First-principles data

When Cs2RbHgF5 (Amm2) is calculated with r2SCAN, the formation energy per atom is -2.5 eV/atom.

When URe2SiC (Cmcm) is calculated with r2SCAN, the D_calc is 13.80 g/cm³, the energy relative to competing phases is 16 meV atom⁻¹, the atomization energy per atom is 6.93 eV/atom and the electronic DOS g(E_F) is 0.64 per eV per atom.

We ran HSE06 on TaBO4 (Pmmn) and found that its calculated E_g^dir is 5.01 eV, its calculated energy gap including spin-orbit interaction is 4.68 eV, its D_calc is 6.12 g/cm³ and its energy relative to competing phases is 108 meV atom⁻¹. Experimentally, TaBO4 (behierite, I41/amd) has a density of 7.86 g/cm³.

We ran r2SCAN on K2RhTe2 (Immm) and found that its D_calc is 4.44 g/cm³, its energy relative to competing phases is 115 meV atom⁻¹, its atomization energy per atom is 3.12 eV/atom and its electronic DOS g(E_F) is 0.22 per eV per atom.

When RbYbO2 (R-3m) is calculated with r2SCAN, the maximum local magnetic moment is 0.91 Bohr magnetons, the saturation magnetization is 0.18 T and the FM stabilisation energy against the most favourable competing order is 0.0 meV per magnetic atom.

When MgWTcO6 (P-42_1m) is calculated with r²SCAN+U, the total magnetic moment per atom is 0.0 μB/atom.

We ran PBEsol on Ti5VGa2 (P-4m2) and found that its total magnetic moment per atom is 0.0 μB/atom.

We ran r²SCAN+rVV10 on KLaF4 (I4_1/amd) and found that its V/N is 17 Å^3/atom.

We ran r²SCAN+D4 on BiAsTe3 (C2/m) and found that its formation energy per atom is -0.1 eV/atom.

We ran r2SCAN on Sr2HfReO6 (Pmc2_1) and found that its V/N is 13 Å^3/atom.

We ran r2SCAN on ReFeSi (Cmcm) and found that its bulk elastic modulus is 283 GPa.

We ran r2SCAN on YAu8 (P-31m) and found that its total magnetic moment per atom is 0.0 μB/atom.

We ran r2SCAN on Nb2F9 (P1) (remark: the magnetic order is undecided) and found that its maximum local magnetic moment is 0.41 Bohr magnetons, its saturation magnetization is 0.07 T and its FM stabilisation energy against the most favourable competing order is 0.0 meV per magnetic atom.

We ran a learned potential, harmonic, on a structure that the potential relaxed and DFT didn't on SrNi3O6 (Cmcm) (element: Ni) and found that its lowest Γ-point optical phonon frequency from a machine-learned potential (negative if imaginary) is 50 cm⁻¹, its highest Γ-point phonon frequency without LO-TO splitting (machine-learning potential) is 672 cm⁻¹, its minimum phonon frequency over cell-doubling q-points with a machine-learned interatomic potential (negative values denote imaginary frequencies) is 33 cm⁻¹, its largest imaginary phonon frequency from a machine-learning potential (given as negative, 0 if none) is 0 cm⁻¹, its upper limit of the phonon spectrum predicted by an ML potential is 672 cm⁻¹ and its average phonon frequency from a machine-learning interatomic potential is 401 cm⁻¹.

When Sc2Al (I4/mmm) (without spin polarization) is calculated with r2SCAN, the formation energy per atom is -0.3 eV/atom.

When MnTcI2Br4 (C2) is calculated with r²SCAN with spin-orbit coupling in second variation, the magnetic anisotropy energy density K calculated with the r²SCAN functional is 0.41 MJ/m³, the r2SCAN MAE per magnetic atom is 0.340 meV and the r2SCAN orbital moment on the atom with the largest magnetic moment is 0.014 Bohr magnetons.

We ran r2SCAN on Na3Fe2O4 (C2/c) and found that its V/N is 13 Å^3/atom.

When Nb6RhGe (Pm-3) is calculated with PBE, the total magnetic moment per atom is 0.0 μB/atom.

We ran r2SCAN on LuRuGe (Pnma) and found that its D_calc is 10.84 g/cm³, its energy relative to competing phases is 33 meV atom⁻¹, its atomization energy per atom is 5.59 eV/atom and its electronic DOS g(E_F) is 0.77 per eV per atom.

We ran r2SCAN on CuAu(SeO3)2 (P2_1/c) and found that its formation energy per atom is -0.6 eV/atom.

We ran r2SCAN on TaNiGe (Pnma) and found that its bulk elastic modulus is 218 GPa.

We ran GW (G0W0@r²SCAN) on RbBaAlF6 (F-43m) (start: r²SCAN) and found that its calculated band gap E_g is 12.5 eV.

We ran r2SCAN on EuHgPb (P63mc) and found that its bulk elastic modulus is 43 GPa.

When TlBa2TeO6 (R-3) is calculated with r2SCAN, the total magnetic moment per atom is 0.0 μB/atom.

When ScNi4Be (Cmmm) is calculated with r2SCAN, the shear modulus of elasticity is 74 GPa and the Young modulus is 193 GPa.

When Sr4SiI3Br (C2/m) is calculated with r2SCAN, the total magnetic moment per atom is 0.0 μB/atom.

When NaCo3O6·2H2O (C2/m) is calculated with r²SCAN+U, the calculated band gap E_g is 1.6 eV.

We ran r2SCAN on AgInTe2 (P4/mmm) and found that its V/N is 27 Å^3/atom. Experiment gives AgInTe2 (I-42d) a volume of 33.02 Å³/atom (diffraction).

We ran r²SCAN+rVV10 on Pb2Ni5O12 (P2/m) and found that its V/N is 13 Å^3/atom.

When Fe2ZnGaAl4 (Pnnm) is calculated with r2SCAN (remark: the magnetic order is undecided), the total magnetic moment per atom is 0.0 μB/atom.

When La2CoGaO6 (P21/m) is calculated with r²SCAN+U, the formation energy per atom is -2.8 eV/atom.

When K2MgSnS4 (I-4) is calculated with HSE06, the calculated band gap E_g is 3.6 eV.